| Formula | Space group | System | Functional | Remark | Result | experiment |
|---|---|---|---|---|---|---|
| SnZnSe2 | P-6m2 | - | rVV10 | - | volume 31.1 Å³ per atom | - |
| CuAl3 | P4/mmm | - | EAM (force field) | - | shear modulus (Hill average) 34.74 GPa; Young's modulus (Hill average) 92.92 GPa; energy relative to the P-3m1 structure -16.54 meV/atom; Poisson's ratio (Hill average) 0.338; longitudinal speed of sound in a polycrystal 6.058 km/s; transverse speed of sound in a polycrystal 3.000 km/s | - |
| SrCaHf2O6 | Cmmm | - | PBE+U | without LO-TO splitting | highest zone-center phonon frequency 756 cm⁻¹ | - |
| Ta2O5 | Pbam | +1.2% shear, axes [100] and [010] | PBEsol | - | energy relative to the unstrained cell 0.247 meV/atom; shear stress 0.360 GPa | - |
| HfTa2Nb2C5 | P1 | P1 atomic arrangement | AM05 | doubtful: it includes the strain energy of another functional's geometry | energy relative to the Cm order -2.696 meV/atom | - |
| CaMn2PAs | P3m1 | at 8 GPa | r2SCAN+rVV10 | - | net magnetic moment 0.00 μB per atom | - |
| ZrTiSi2 | Pmc21 | - | PET-OMat-S (machine-learned potential) | - | shear modulus (Hill average) 87.28 GPa; Young's modulus (Hill average) 216.9 GPa | - |
| Ca3Mn2Zn2P4 | C2/m | - | PBE | - | lattice constant a 6.990 Å; lattice constant b 4.066 Å; lattice constant c 15.37 Å; β of the conventional cell 90.10 ° | - |
| KCu4As2 | R-3m | +3% biaxial strain in the (0001) plane | PBE | - | strain normal to the (0001) plane -1.570 % | - |
| InGaN2 | R-3m | - | PET-OMat-S (machine-learned potential) | without LO-TO splitting | highest zone-center phonon frequency 530 cm⁻¹ | - |
| Ga2AlP3 | I-4m2 | (001) in-plane biaxial strain of -2.4% | GW (G0W0@PBEsol) | - | computed band gap 2.08 eV | - |
| CsSb2Se4 | P-1 | (001) in-plane biaxial strain of +2% | HSEsol | - | computed smallest direct gap 1.868 eV | - |
| TiN | Fm-3m | on the lattice of HfN | PBE | - | bulk modulus 106 GPa | unstrained TiN (rock-salt, Fm-3m): bulk modulus = 318 GPa |
| MnSe | F-43m | ferromagnetic | AM05 | - | net magnetic moment 2.29 μB per atom | - |
| wurtzite GaP | P63mc | -0.8% uniaxial strain along [0001] | GW (G0W0@PBE) | - | computed band gap 1.96 eV | GaP (P63mc): band gap = 2.19 eV (nanostructure, film, 10 K, photoluminescence excitation) |
| RuNbO4 | Cmmm | uniaxial strain ε = -0.8% along [100] | PBE | - | volume 11.4 Å³ per atom | - |
| LaVO3 | Pnma | (001) in-plane biaxial strain of -0.5% | PBE | - | volume 12.2 Å³ per atom | unstrained LaVO3 (Pnma): volume = 12.11 Å³/atom (diffraction) |
| WO3 | Pm-3m | - | LAK | without LO-TO splitting | highest zone-center phonon frequency 588 cm⁻¹ | - |
| Zn3S2Se | P3m1 | (0001) in-plane biaxial strain of +3.6% | Stillinger-Weber (force field) | - | volume 21.6 Å³ per atom | - |
| As2Se3 | C2/m | - | revPBE+D3(BJ) | - | mean electron effective mass 0.18 electron masses | As2Se3 (phase not stated): electron mass = 0.36 m_e |
| Sb8Se6Te5S | - | two-dimensional crystal, biaxial strain ε∥ = +3% | PBE | doubtful | ionization potential 4.69 eV | - |
| CuScW2O8 | P2 | - | LDA | - | volume 10.9 Å³ per atom | - |
| Ba2ZrTiO6 | Fm-3m | (110) in-plane biaxial strain of +0.8% | PBE | - | computed band gap 2.14 eV | unstrained Ba2ZrTiO6 (alloy, Pm-3m): band gap = 3.3 eV (diffuse reflectance) |
| NbMoS3Se | P3m1 | - | PBE+D3(BJ) | - | volume 18.5 Å³ per atom | - |
| Cu6ZnGe | P-6m2 | (0001) in-plane biaxial strain of -1.6% | PBEsol | - | volume 11.8 Å³ per atom | - |
| Ru2NiCu | R-3m | - | revTPSS | doubtful: it includes the strain energy of another functional's geometry | formation energy 0.24 eV per atom | - |
| K2Fe3TiF12 | C2/m | - | PBE+U | - | formation energy -3.03 eV per atom | - |
| NbW2VSi5 | Cm | - | PBE | doubtful: it includes the strain energy of another functional's geometry | formation energy -0.26 eV per atom | - |
| Zn3As2 | Pn-3m | on the lattice of Zn3P2 | PBEsol | doubtful | density of states within about 0.2 eV of the Fermi level 0.142 states/eV per atom | - |
| LiFeNbO4 | Imma | +3% shear, axes [100] and [010] | PBE | - | largest spin moment on one atom 3.614 μB; energy relative to the unstrained cell 0.918 meV/atom; shear stress 0.845 GPa | - |
| Ir2Pd2Si3Ge | Pm | - | PBE | - | density 10.36 g/cm³; mean distance to the nearest neighbour 2.426 Å; lattice constant a 5.510 Å; lattice constant b 3.560 Å; lattice constant c 6.159 Å; β of the conventional cell 90.24 ° | - |
| Na2H2OTe | Pm | uniaxial strain ε = -2% along [010] | HSE06@PBE | - | computed band gap 2.24 eV | - |